First-principles data

HSE06 run on Pb2O3, (001) film, about 9 Å thick, with Si for the outermost Pb finished: calculated band gap = 0.69 eV
HSE06 run on rhombohedral Ca4Ag3Bi in #166 finished: calculated band gap = 0.00 eV
HSE06+D3 run on orthorhombic ScSCl in #59, ultrathin sheet, number of layers: 3 finished: calculated band gap = 3.17 eV
HSE06 run on trigonal Ni2Ag2In5Bi in #156 finished: calculated band gap = 0.00 eV
r2SCAN+D4 run on SrCdAsI in R-3m, sheet, 1 layer finished: calculated band gap = 1.07 eV
r2SCAN run on tetragonal Ga2NbPO8 in #81 finished: calculated band gap = 5.23 eV
PBEsol run on tetragonal TiTa8 in #139 finished: calculated band gap = 0.00 eV
HSE06 run on (010) monoclinic HfNbCoSi2 surface in #12, slab thickness = 7.6 Å finished: calculated band gap = 0.00 eV
PBEsol run on NiSnO3 in R-3, (10-11) surface, 8.6 Å film (remark: doubtful: two programs disagree under PBEsol) finished: calculated band gap = 0.30 eV
HSE12 run on (100) tetragonal LaNiAs2 surface in #129, slab thickness = 5.9 Å finished: calculated band gap = 0.00 eV
HSE06 run on (11-20) trigonal PtCu2Al2 surface in #156, slab thickness = 6.1 Å finished: calculated band gap = 0.00 eV
HISS run on NaGaO2, thin (010)-oriented layer, approximately 7 Å thick finished: calculated band gap = 4.90 eV
optPBE-vdW run on Ag7Cu in Cmmm, (100) surface, 15.5 Å film finished: calculated band gap = 0.00 eV
r2SCAN run on Rb2NaLaF6 in I4/m finished: calculated band gap = 7.20 eV
optB86b-vdW run on Ag2FeCuAs2O8 in P-4 finished: calculated band gap = 0.00 eV
PBEsol run on (101) tetragonal CsHS surface in #87, slab thickness = 18.0 Å finished: calculated band gap = 3.31 eV
HSEsol+SOC run on MgCd2Y3Au2Ag in Amm2 finished: calculated band gap = 0.00 eV
HSE06 run on Ba2YTaO6 in I4/m finished: calculated band gap = 5.08 eV [experiment: Ba2YTaO6 (Fm-3m): band gap 4.6 eV (powder, diffuse reflectance)]
r2SCAN+D3(BJ) run on (010) monoclinic Ba2CaUO6 surface in #14, slab thickness = 9.1 Å finished: calculated band gap = 1.58 eV
HSE06 run on (11-20) rhombohedral TlTaF6 surface in #166, slab thickness = 7.8 Å finished: calculated band gap = 6.44 eV
HSEsol run on hexagonal Nb2Co3Al in #194 finished: calculated band gap = 0.00 eV
HISS run on (110) monoclinic K2HgTe2 surface in #12, slab thickness = 14.6 Å finished: calculated band gap = 2.74 eV
HSE06 run on rhombohedral HgAsP in #160 finished: calculated band gap = 0.57 eV
PBEsol run on (110) cubic MgTaRuIr surface in #216, slab thickness = 11.0 Å finished: calculated band gap = 0.00 eV